First-principles data

1. Ba2CoBO5 (P21, No. 4): a learned potential, on a structure that the potential relaxed and DFT didn't volume by a learned potential, on a structure that it relaxed and DFT didn't 14.34 Å³ per atom, formation energy by a learned potential, on a structure that it relaxed and DFT didn't -2.596 eV per atom, energy above rivals by a learned potential, on a structure that it relaxed and DFT didn't 57 meV per atom
2. Ba2MgO3 (Immm): r2SCAN meta-GGA bulk modulus 85 GPa
3. SrNi6 (P-31m, No. 162): DFT (PBEsol) (remark: the magnetic order is undecided) net moment 0.44 μB per atom
4. Cs2KLuCl6 (Fm-3m, No. 225): r2SCAN+rVV10 energy of formation -2.52 eV per atom
5. LuPd (Pnma), no spin: r2SCAN meta-GGA volume 20.8 Å³ per atom [experiment: LuPd (Pm-3m): volume = 20.04 Å³/atom (diffraction)]
6. Be2MnO3 (Cc, No. 9): r2SCAN+U energy of formation -2.61 eV per atom
7. NaAsS2 (P21/c, No. 14), start: r²SCAN: G0W0 from r2SCAN least direct gap by G0W0 from r2SCAN 2.52 eV, excess of the least direct gap over the band gap by G0W0 from r2SCAN 0.00 eV [experiment: band gap = 2.23 eV]
8. CaPbCr2O6 (Imm2, No. 44): r2SCAN meta-GGA largest atomic moment 1.88 μB, magnetisation 0.00 T, size of the spin polarisation at Fermi level 0.0 %